Formula; Space group; Case; Method; Cell volume per atom [Å³ per atom]; expt.
hafnium nickel antimonide Hf6NiSb2; P-62m, #189; under biaxial strain of +1% in the (0001) plane; GGA-PBEsol; 20.2; -
In (indium metal); Pm-3m, #221; -; GGA-PBE; 29.2; In (I4/mmm): volume = 25.49 Å³/atom (diffraction)
L12 PdCu3; Pm-3m, #221; under biaxial strain of +1% in the (111) plane; MEAM (force field); 12.2; unstrained PdCu3 (Pm-3m): volume = 12.56 Å³/atom (diffraction)
δ-tantalum mononitride; Fm-3m, #225; -; TPSS; 10.8; TaN (P6/mmm): volume = 11.31 Å³/atom (diffraction)